{"compound": "O1-NiO2", "space_group": "P-3m1, No. 164", "method": "TM", "hole conductivity effective mass (directional harmonic mean) [m0]": 3.521}
{"compound": "MoCo3Si2", "space_group": "P4/mmm", "system": "on the lattice of MoRu3Si2", "method": "PBEsol", "bulk modulus B0 [GPa]": 109}
{"compound": "MgSn2O3", "space_group": "C2/m, No. 12", "system": "-1% biaxial strain in the (001) plane", "method": "DSH", "calculated band gap [eV]": 2.60}
{"compound": "HgPbZnCdS4", "space_group": "Cm, No. 8", "method": "HSE06", "calculated band gap [eV]": 2.04}
{"compound": "TlBi2", "space_group": "P6/mmm, No. 191", "method": "r2SCAN+D3(BJ)", "bulk modulus B0 [GPa]": 46}
{"compound": "Ga3AlN2P2", "space_group": "Pm, No. 6", "method": "PET-OMat-S (machine-learned potential)", "lowest zone-center optical phonon frequency (negative if imaginary) [cm^-1]": 102.5}
{"compound": "Au2HgGeTe2S2", "space_group": "C2, No. 5", "method": "PBEsol", "average volume per atom [Å3/atom]": 26.0}
{"compound": "LuTaO4", "space_group": "Cmc21", "method": "r²SCAN", "Debye temperature from elastic constants [K]": 401.6}
{"compound": "Ti6RuTeSe", "space_group": "P-62m, No. 189", "method": "PET-OMat-S (machine-learned potential)", "Hill shear modulus [GPa]": 48.44, "polycrystalline Young's modulus (Hill) [GPa]": 128.3, "ω_max(Γ) of the simulation cell [cm^-1]": 306.9, "energy relative to the P-6 ordering [meV/atom]": 6.872, "Voigt-Reuss-Hill Poisson ratio ν_VRH": 0.324, "polycrystalline longitudinal sound velocity [km s⁻¹]": 5.399}
{"compound": "Y5CSe4", "space_group": "I4/m", "method": "PBEsol", "average volume per atom [Å3/atom]": 21.8}
{"compound": "V2Au", "space_group": "C2/m, No. 12", "system": "+1% biaxial strain in the (100) plane", "method": "SevenNet-0 (machine-learned potential)", "average volume per atom [Å3/atom]": 15.0}
{"compound": "HfNb3Co8Al4", "space_group": "Pm-3m, No. 221", "method": "PBEsol", "total magnetic moment per atom [μB/atom]": 0.43}
{"compound": "SrCaMg4O6", "space_group": "C2/m, No. 12", "system": "+1.5% biaxial strain in the (001) plane", "method": "r²SCAN", "elastic strain energy [meV/atom]": 4.424, "average in-plane stress (σxx + σyy)/2 (tensile > 0) [GPa]": 4.159}
{"compound": "AgAlSiS4", "space_group": "I-4, No. 82", "method": "r²SCAN", "heat of formation [eV atom⁻¹]": -0.85}
{"compound": "HfV2SnS8", "space_group": "P2/m", "system": "spins alternating (001) planes", "method": "rVV10", "total magnetic moment per atom [μB/atom]": 0.02}
{"compound": "CoNi2Si3", "space_group": "P4/mmm, No. 123", "method": "LDA", "density of states within about 0.2 eV of the Fermi energy [states/eV per atom]": 0.434}
{"compound": "HfW3C2N2", "space_group": "R-3m", "system": "on the lattice of HfTi3C2N2", "method": "PBEsol", "density of states within about 0.2 eV of the Fermi energy [states/eV per atom]": 0.531}
{"compound": "HfSi4C4Sn", "space_group": "Cm, No. 8", "system": "+3% biaxial strain in the (001) plane", "method": "r²SCAN", "lattice constant a [angstrom]": 10.56, "unit-cell edge length b [angstrom]": 3.252, "c lattice constant [angstrom]": 8.398, "density [g/cm³]": 5.267, "average nearest-neighbor distance ⟨dNN⟩ [angstrom]": 1.957, "distance from silicon to the closest atom in its first coordination shell [angstrom]": 1.867}
{"compound": "Pt5Au", "space_group": "Cmmm, No. 65", "method": "WC", "density of states within about 0.2 eV of the Fermi energy [states/eV per atom]": 1.386}
{"compound": "Ba2LaTaO6", "space_group": "R-3, No. 148", "system": "+1.5% uniaxial strain along [1-100]", "method": "rSCAN", "remark": "doubtful", "hole conductivity effective mass (directional harmonic mean) [m0]": 1.623}
{"compound": "ordered Zr0.5Ti0.5Te2", "space_group": "P2/m, No. 10", "system": "-1% uniaxial strain along [001]", "method": "r2SCAN+D3(BJ)", "lattice constant a [angstrom]": 6.611, "unit-cell edge length b [angstrom]": 3.896, "c lattice constant [angstrom]": 6.670, "density [g/cm³]": 6.278, "average nearest-neighbor distance ⟨dNN⟩ [angstrom]": 2.802, "distance from titanium to the closest atom in its first coordination shell [angstrom]": 2.788, "expt.": "Zr0.5Ti0.5Te2 (P2/m): c = 6.55 Å (X-ray diffraction, on the paper's own axes)"}
{"compound": "CaSb", "space_group": "P63/mmc, No. 194", "system": "+1.5% biaxial strain in the (0001) plane", "method": "SG4", "remark": "doubtful: the k-mesh, or the interpolation on it, may be too coarse", "average volume per atom [Å3/atom]": 32.4}
{"compound": "Hf2C", "space_group": "Pnma, No. 62", "method": "PBEsol", "average volume per atom [Å3/atom]": 16.0}
{"compound": "Nb3MoAl4", "space_group": "Pmm2, No. 25", "method": "r²SCAN", "remark": "doubtful: it includes the strain energy of another functional's geometry", "energy relative to the I4mm ordering [meV/atom]": -2.723}